Computed values

At the MACE-MPA-0 (machine-learned potential) level, PbSrTi2O6 (space group I-42m) (remark: without LO-TO splitting) shows a highest optical phonon frequency at Γ of 773 cm-1.
At the PBE+D3(BJ) level, LaOBiS2 (space group P4/nmm, No. 129) (+0.75% uniaxial strain along [110]) (remark: without LO-TO splitting) shows a highest optical phonon frequency at Γ of 489 cm-1.
According to MACE-MPA-0+D3(BJ) (machine-learned potential), H2Sb2HfO6 (space group P-3m1, No. 164) (remark: without LO-TO splitting) has a highest optical phonon frequency at Γ of 1947 cm-1.
According to MACE-MPA-0 (machine-learned potential), ZnMn5Ir2 (space group Amm2, No. 38) (remark: without LO-TO splitting) has a highest optical phonon frequency at Γ of 230 cm-1.
According to PET-MAD-S 1.6 (machine-learned potential), anti-CdCl2-type cesium oxide (+2.4% biaxial strain in the (0001) plane, other dimensions held) (remark: doubtful: it relaxed to a cell whose proportions differ from the given one's by over 8%; without LO-TO splitting) has a highest optical phonon frequency at Γ of 245 cm-1.
At the PBE level, Al2AsBi (space group P3m1) (remark: without LO-TO splitting) shows a highest optical phonon frequency at Γ of 339 cm-1.
According to SCAN, half-Heusler YPdBi (space group F-43m) (remark: without LO-TO splitting) has a highest optical phonon frequency at Γ of 164 cm-1.
According to LDA, 4H-silicon carbide (+0.75% biaxial strain in the (0001) plane) (remark: without LO-TO splitting) has a highest optical phonon frequency at Γ of 911 cm-1. Experimentally, unstrained SiC (3-layer polytype, F-43m) has a highest zone-centre phonon of 795 cm⁻¹ (Raman).
According to PET-OMat-S (machine-learned potential), Co3PdSi4 (space group R3, No. 146) (remark: without LO-TO splitting) has a highest optical phonon frequency at Γ of 394 cm-1.
According to PET-OMat-S (machine-learned potential), Sn3Ge7 (space group R3m, No. 160) (remark: without LO-TO splitting) has a highest optical phonon frequency at Γ of 254 cm-1.
At the SevenNet-0 (machine-learned potential) level, Na2LiSbO4 (space group P-6m2, No. 187) (remark: without LO-TO splitting) shows a highest optical phonon frequency at Γ of 787 cm-1.
At the SevenNet-l3i5 (machine-learned potential) level, iridium monosilicide (space group P213, No. 198) (remark: without LO-TO splitting) shows a highest optical phonon frequency at Γ of 287 cm-1.
At the Stillinger-Weber (force field) level, a sheet of MoTe2 (+0.8% uniaxial strain in its plane, at right angles to a shortest lattice vector) (remark: without LO-TO splitting) shows a highest optical phonon frequency at Γ of 331 cm-1.
According to MACE-MPA-0 (machine-learned potential), MnFePd2 (space group Pmmm, No. 47) (remark: not the ground state; without LO-TO splitting) has a highest optical phonon frequency at Γ of 218 cm-1.
According to SevenNet-l3i5 (machine-learned potential), MnCoB2 (space group Pmn21, No. 31) (remark: without LO-TO splitting) has a highest optical phonon frequency at Γ of 647 cm-1.
At the PET-OMAD-S+D3(BJ) (machine-learned potential) level, InGaAlN3 (space group Cm, No. 8) (remark: without LO-TO splitting) shows a highest optical phonon frequency at Γ of 703 cm-1.